Task: estimate the r2SCAN meta-GGA result for cubic ScNi4Ga [F-43m, #216].
Answer: mean atomic volume 12.5 Å3/atom

Task: estimate the r2SCAN meta-GGA result for tetragonal La2Yb2Sb3 [I4/mmm, #139].
Answer: mean atomic volume 32.8 Å3/atom

Task: estimate the r2SCAN meta-GGA result for rhombohedral Li6Ca2MgO6 [R-3, #148].
Answer: mean atomic volume 9.8 Å3/atom

Q: What does r2SCAN meta-GGA give for trigonal strontium phosphide [P-3m1, #164]?
A: The mean atomic volume is 31.6 Å3/atom.

Task: estimate the DFT (PBEsol) result for orthorhombic LiCaGa [Pnma, #62].
Answer: mean atomic volume 22.0 Å3/atom

Q: What does r²SCAN+rVV10 give for rhombohedral GeI3F [R3m, #160]?
A: The mean atomic volume is 37.8 Å3/atom.

Task: estimate the r²SCAN+rVV10 result for orthorhombic LiGe2N3 [Imm2, #44].
Answer: mean atomic volume 10.9 Å3/atom

Task: estimate the rev-vdW-DF2 result for Cd2P2Se6 [P-31m].
Answer: mean atomic volume 25.3 Å3/atom

Task: estimate the r2SCAN meta-GGA result for tetragonal copper(I) chloride [I4/m, #87].
Answer: mean atomic volume 23.0 Å3/atom
Measurements on CuCl (P63mc) find a volume of 21.25 Å³/atom (diffraction).

Q: What does r²SCAN+rVV10 give for orthorhombic Hg3In2Te5Br2 [Amm2, #38]?
A: The mean atomic volume is 34.6 Å3/atom.

Task: estimate the r²SCAN+D4 result for triclinic VNICl3 [P-1, #2].
Answer: mean atomic volume 26.3 Å3/atom

Q: What does DFT (PBEsol) give for cubic ScAgHg2 [Fm-3m, #225]?
A: The mean atomic volume is 19.2 Å3/atom.